LaNiCoGe2 (I-4m2) by RPBE → net magnetic moment 0.3 μB/atom
V2H (C222) by GGA-PBE → lowest optical phonon at the zone centre (negative if imaginary) 202.9 cm⁻¹
L10 PtPd by PET-OMAD-S (machine-learned potential) → bulk modulus 238 GPa
CdHgSe2 (P-4m2) by GGA-PBE → formation energy -0.5 eV/atom
ZnSnCd2O4 (I4mm) by r²SCAN (remark: doubtful: it includes the strain energy of another functional's geometry) → formation energy -1.1 eV/atom
Nb3WO8 (P2/m), at 20 GPa by GGA-PBE → calculated band gap 0.0 eV
Zr2AgC (P6_3/mmc), under biaxial strain of +1% in the (0001) plane, other dimensions fixed by PET-OMat-S (machine-learned potential) → energy relative to the unstrained cell 2.899 meV/atom, mean in-plane stress, positive in tension 2.612 GPa
TaReS2Te2 (P3m1) by LDA → density of states within about 0.2 eV of the Fermi level 0.815 states/eV per atom
BaHfGe2Cl (Cc), +2.4% uniaxial strain along [100], other dimensions held by r²SCAN → calculated band gap 0.0 eV
thortveitite-type In2Si2O7, -2.4% [100] uniaxial strain by PET-OMat-S (machine-learned potential) → volume 12 Å³/atom; vs experiment: unstrained In2Si2O7 (C2/m): volume 11.89 Å³/atom (300 K, diffraction)
15R-ZnS by GGA-PBEsol → formation energy -0.8 eV/atom; vs experiment: ZnS (phase not stated): formation enthalpy -1.068 eV/atom (298 K)
ScCoO3 (P4mm), at 3 GPa by GGA-PBEsol → net magnetic moment 0.4 μB/atom
2H-AlN, +1.5% (0001) biaxial strain by PBE+D4 → energy relative to the unstrained cell 6.420 meV/atom, mean in-plane stress, positive in tension 6.437 GPa
GaAl2As2Sb (P3m1) by LDA → shear modulus (Hill average) 38.18 GPa, Young's modulus (Hill average) 95.93 GPa, elastic constant C11 121.6 GPa, elastic constant C12 39.73 GPa, elastic constant C13 33.22 GPa, elastic constant C33 134.9 GPa
MgZnO2 (R-3m) by GGA-PBE → shear modulus (Hill average) 72.23 GPa, Young's modulus (Hill average) 187.2 GPa, energy relative to the Cm structure 32.80 meV/atom
Zn2TeS (P4/mmm) by GGA-PBEsol → volume 20 Å³/atom
MoS2, free-standing 2D crystal, ΔL/L_0 = +1.6% along the in-plane direction orthogonal to a shortest lattice vector, other dimensions clamped by GGA-PBEsol → ionization energy 6.0 eV
SnMgO2 (P4mm) by r²SCAN+rVV10 → mean electron effective mass 0.50 m_e
NaLaTi2O6 (Pmm2), at 7.5 GPa by LDA (remark: doubtful) → mean electron effective mass 0.56 m_e
CdI2, free-standing 2D crystal, +4% equibiaxial in-plane strain by HSEsol → calculated smallest direct gap 3.680 eV
Y2ScInN4 (R3m) by GGA-PBE → hole mass (harmonic mean over directions) 0.431 m_e
Cd2SSe (R-3m) by GGA-PBEsol → elastic constant C44 38.31 GPa, Poisson's ratio (Hill average) 0.308, longitudinal speed of sound in a polycrystal 4.291 km/s, transverse speed of sound in a polycrystal 2.258 km/s, elastic Debye temperature 272.7 K
L12 TiPt3 (Pm-3m) by MACE-MPA-0 (machine-learned potential) (remark: without LO-TO splitting) → highest zone-center phonon frequency 182 cm-1
HfZrTi2N4 (Pmm2) by MACE-MPA-0 (machine-learned potential) → bulk modulus 252 GPa
argutite (GeO2) by GGA-PBEsol (remark: doubtful) → bulk modulus 242 GPa; vs experiment: bulk modulus 247 GPa (powder, diamond-anvil X-ray diffraction)
MgCdSe2 (P3m1) by LDA → volume 26 Å³/atom
Hf2SSe3, free-standing 2D crystal by rev-vdW-DF2 → calculated band gap 0.9 eV
rock-salt SnTe (Fm-3m), +1% biaxial strain in the (110) plane by PET-MAD-S 1.6 (machine-learned potential) → energy relative to the unstrained cell 1.410 meV/atom, mean in-plane stress, positive in tension 0.681 GPa
RuIr (P-6m2) by GGA-PBEsol → lattice constant a 2.706 Å, lattice constant c 4.318 Å, density 17.79 g/cm³, mean distance to the nearest neighbour 2.665 Å
DyMn2CoSi2 (Cmmm) by GGA-PBE → formation energy -0.5 eV/atom
Co2GeSi (P2_1) by BLYP (remark: doubtful: it includes the strain energy of another functional's geometry) → formation energy -0.1 eV/atom
RuCoNi2 (C2/m) by SevenNet-l3i5 (machine-learned potential) → formation energy 0.1 eV/atom